{"formula": "AlN", "sg": "Fm-3m", "case": "(110) surface, 5.7 Å film", "xc": "PBEsol", "γ_surf [J/m²]": 3.25}
{"formula": "KLuS2 (potassium lutetium sulfide)", "sg": "R-3m", "case": "(11-20) slab, 4.0 Å film", "measured": "KLuS2 (R-3m): optical gap 4.03 eV (at room temperature, by photoluminescence excitation, on Eu-doped single-crystalline platelets)", "xc": "HSE06@PBE", "computed bandgap energy [eV]": 3.99}
{"formula": "SnZnTe2 (tin zinc telluride)", "sg": "R3m", "case": "two-dimensional (2D) nanosheet, 2 layers", "xc": "LDA", "remark": "doubtful", "electron affinity (EA) [eV]": 5.59}
{"formula": "SnSi", "sg": "P63mc", "xc": "PBEsol", "highest Γ-point phonon frequency of the simulation cell [cm^-1]": 344.4}
{"formula": "hcp Hf", "xc": "rev-vdW-DF2", "density of electronic states g(E) within roughly 0.2 eV on either side of the Fermi level [states/eV per atom]": 0.802}
{"formula": "Hf1 N4 Si2", "sg": "Cc", "case": "C_N defect (site 1 of 4), 1 in 16", "xc": "LDA", "maximum local spin moment [Bohr magnetons]": 0.518}
{"formula": "AgAl3 intermetallic", "sg": "C2/m", "case": "neutral V_Al defect (next to 3 Ag and 9 Al), 36-atom cell, Ag-rich", "xc": "PBE+D3(BJ)", "remark": "doubtful: it includes the strain energy of another functional's geometry", "E_f [eV]": 0.90}
{"formula": "Ga3AlS6 (gallium aluminum sulfide)", "sg": "Cm", "case": "(010) slab, 5.5 Å film", "xc": "PBE+D3", "remark": "doubtful: the cells may differ in a second way, such as a distortion that only some of them made, so their differences needn't come from the stated change", "electron affinity (EA) [eV]": 4.33}